Computed values

| compound | symmetry | case | method | remark | result | experiment |
|---|---|---|---|---|---|---|
| Sr₂La₂Mg₂TaSbO₁₂ | P2₁ | - | a hybrid's calculation of manganese's light (HSE06 ΔSCF on r2SCAN+U's structure, scaled to measurement) | - | emission energy E_em of Mn²⁺ 1.73 eV | - |
| zinc-blende GaSb | - | start: r²SCAN | GW (G0W0@r2SCAN) | - | computed bandgap energy 0.90 eV | band gap = 0.67 eV |
| CaGe(BO3)2 | R-3 | - | DFT (r2SCAN) | - | crystal density 3.82 g/cm³; signed distance to the hull of all other phases (positive above) 6 meV atom⁻¹; cohesive energy of the solid 6.14 eV atom⁻¹ | - |
| Mg₂Zr₅O₁₂ (211) surface | P-1 | - | DFT (r2SCAN) | - | E_surf 1.11 J m⁻² | - |
| GaAsO₄ | P2/c | - | r2SCAN+rVV10 | - | m_e* 0.41 m_e | - |
| Tl₃TaTe₄ | Pnma | - | r2SCAN+rVV10 | - | volume 36.9 Å³ per atom | - |
| Li2PdH2 | I4/mmm | - | DFT (r2SCAN) | - | crystal density 4.15 g/cm³; signed distance to the hull of all other phases (positive above) -26 meV atom⁻¹; cohesive energy of the solid 2.85 eV atom⁻¹; N(E_F) 0.07 per eV per atom | - |
| MoN₂ | P6₃/mmc | - | r2SCAN+rVV10 | - | computed bandgap energy 1.24 eV | - |
| Cs2CuP | Cmcm | - | r2SCAN+rVV10 | - | net magnetization 0.00 Bohr magnetons per atom | - |
| KAcN₂H₂ | Cm | - | DFT (r2SCAN) | - | electronic contribution to the dielectric constant from r2SCAN 4.15 | - |
| π-SnSe | P213 | (100) surface | DFT (r2SCAN) | on (100), next to Se and Sn | dissociative adsorption barrier of gas-phase H₂ (r2SCAN) 0.87 eV; E_TS for H₂ dissociation in r2SCAN 0.87 eV; final-state energy for H₂ dissociation onto adjacent sites (r2SCAN) 0.43 eV | - |
| Ba₂TiO₄ | Pnma | - | DFT (r2SCAN) | - | computed direct gap E_g^dir 2.63 eV | - |
| Sn₂GeO₆ | P4₂/mnm | - | hybrid DFT (HSE06) | - | net magnetization 0.00 Bohr magnetons per atom | - |
| Ta₂Te₃ | C2/m | - | r2SCAN+D4 | - | net magnetization 0.00 Bohr magnetons per atom | - |
| Tl2SrSe2 | R-3m | - | DFT (r2SCAN) | - | net magnetization 0.00 Bohr magnetons per atom | - |
| MgAl₂Se₄ | I-4 | - | r2SCAN+rVV10 | - | shear modulus μ 21 GPa; Young's modulus E 55 GPa | - |
| NaAlGe | P4/nmm | - | DFT (r2SCAN) | - | computed bandgap energy 0.00 eV | - |
| MgHgIn₄Se₈ | Pm | - | r2SCAN+rVV10 | - | formation energy -0.73 eV atom⁻¹ | - |
| TiNbGe₄ (311) surface | F222 | slab: large | BEEF-vdW, on RPBE's structures | - | H adsorption energy (BEEF-vdW) 0.07 eV | - |
| V₇Ru₅Pd₄ (001) surface | P4mm | - | DFT (r2SCAN) | - | E_surf 1.61 J m⁻² | - |
| VCoB₃ (111) surface | Cmcm | non-spin-polarized | DFT-PBEsol | - | E_surf 2.89 J m⁻² | - |
| MoGeSb (001) surface | P4/nmm | - | DFT-PBEsol | - | WF 4.68 eV | - |
| Zn16Ge15BiSb31Te | P1 | - | HSEsol | - | computed bandgap energy 0.60 eV | - |
| Si₁₅C₁₂N₄ | I-43m | neutral missing nitrogen atom | DFT (r2SCAN) | - | vacancy-induced change in total magnetic moment 0.62 μB | - |
| Ta | Pnma | - | DFT (r2SCAN) | - | formation energy 0.04 eV atom⁻¹ | - |
| Ta₂NiOs₃Rh₂ | P-4m2 | - | DFT (r2SCAN) | - | signed distance to the hull of all other phases (positive above) 42 meV atom⁻¹; N(E_F) 0.73 per eV per atom | - |
| Ga4AsP3 | P-43m | (331) surface | DFT (r2SCAN) | may be polar | E_surf 1.08 J m⁻² | - |
| Pm₂Sn₂O₇ | Fd-3m | - | hybrid DFT (HSE06) | 4f levels left out | computed bandgap energy 4.55 eV | - |
| Ga₂S₃ | I4₁/amd | - | DFT (r2SCAN) | - | formation energy -0.70 eV atom⁻¹ | Ga2S3 (Cc): formation enthalpy = -122.8 kcal/mol, or -1.065 eV/atom (298 K) |
| CaGaN (110) surface | P4/nmm | - | DFT (r2SCAN) | - | E_surf 0.63 J m⁻² | - |
| Li₃N | Pm-3m | - | hybrid DFT (HSE06) | - | volume 14.2 Å³ per atom | Li3N (P6/mmm): volume = 11.36 Å³/atom (diffraction) |
| Cs2PrTe2Br | P-3m1 | - | hybrid DFT (HSE06) | 4f levels left out | computed direct gap E_g^dir 2.90 eV | - |